Simulation summary

## monoclinic Pb5SeTe4 in C2/m, no. 12, +2% biaxial strain in the (010) plane
PET-OMat-S (machine-learned potential) results
volume: 35.1 Å³/atom

## monoclinic RuPSe in P21/c, no. 14, +0.75% biaxial strain in the (001) plane
GGA-PBEsol results
volume: 16.2 Å³/atom

## monoclinic Pd2Cl5F3 in Cm, no. 8
PET-MAD-S 1.6 (machine-learned potential) results
volume: 19.3 Å³/atom

## orthorhombic Pb3SeTe2 in Immm, no. 71
LDA results
volume: 31.0 Å³/atom

## infinite-layer SrCuO2 in P4/mmm
SevenNet-l3i5 (machine-learned potential) results
volume: 13.6 Å³/atom

## tetragonal Pt4Ta3Nb in I4/mmm, no. 139
HSE results
volume: 16.0 Å³/atom

## trigonal VNb3C2P2 in P3m1, no. 156
HSE results
volume: 12.7 Å³/atom

## tetragonal TiZnIn2 in P4/mmm, no. 123
rMS-RPBEl results
volume: 18.6 Å³/atom

## orthorhombic Sr2MgP2 in Cmc21, no. 36
vdW-DF3-opt2 results
volume: 26.4 Å³/atom

## tetragonal In2Ga3AlAs6 in P-4m2, no. 115
GGA-PBEsol results
volume: 24.4 Å³/atom

## trigonal In3AlPSb3 in P3m1, no. 156
r²SCAN results
volume: 31.3 Å³/atom

## rhombohedral Mn in R-3m, no. 166, at 10 GPa
CHGNet 0.3.0 (machine-learned potential) results
volume: 10.2 Å³/atom
experiment: Mn (I-43m) at ambient pressure: volume = 12.21 Å³/atom (298 K, diffraction)